Within r2SCAN meta-GGA, MgZn$_{3}$O$_{4}$ (magnesium zinc oxide) (P3m1) is found to have a formation energy of -1.94 eV/atom.
antifluorite dilithium selenide was studied in PET-OMat-S+D3(BJ) (machine-learned potential), where its volume equals 16.7 Å³/atom. Measurements on it find a volume of 18.05 Å³/atom (diffraction).
Within GGA-PBE, LiCuO (lithium copper oxide) (Cmme) is found to have a volume of 12.7 Å³/atom. Experiment gives LiCuO (I4/mmm) a volume of 11.50 Å³/atom (diffraction).
Within GGA-PBE, fcc elemental rubidium is found to have a volume of 74.1 Å³/atom. Experimentally, Rb (Im-3m) has a volume of 88.56 Å³/atom (90 K, diffraction).
Li$_{2}$NbBiO$_{6}$ (lithium niobium bismuth oxide) (R3) was studied in GGA-PBEsol, where its volume equals 11.9 Å³/atom.
Within GGA-PBEsol, ScInN$_{2}$ (scandium indium nitride) (Cm) is found to have a mean electron effective mass of 0.48 m_e.
Within SCAN, intermetallic NbMo (Cmmm) ((100) plane strained biaxially by -1.5%) is found to have a density of states within about 0.2 eV of the Fermi level of 0.594 states/eV per atom, a mean Fermi velocity of 7.964 10⁵ m/s, an energy relative to the unstrained cell of 10.16 meV/atom and a mean in-plane stress, positive in tension of -6.588 GPa.
Within PBE+D3(BJ), barium diiodide (P-3m1) is found to have a static dielectric constant of 6.1.
Within GGA-PBEsol, Cu2GaAlSe4 (I-4) is found to have a volume of 21.4 Å³/atom.
An atomically thin sheet of tin(IV) selenide (both in-plane lattice constants changed by +3%) was studied in GGA-PBEsol, where its lowest optical phonon at the zone centre (negative if imaginary) equals 107.7 cm⁻¹.
Within PET-OMat-S (machine-learned potential), intermetallic Pd$_{3}$Au$_{3}$Sn$_{2}$ (Pmm2) ((001) plane strained biaxially by -2.4%) is found to have a volume of 17.7 Å³/atom.
Within PBE+U, GdDy$_{2}$NbO$_{7}$ (gadolinium dysprosium niobium oxide) (Cmcm) is found to have a lattice constant a of 7.499 Å, a lattice constant b of 10.58 Å and a lattice constant c of 7.569 Å.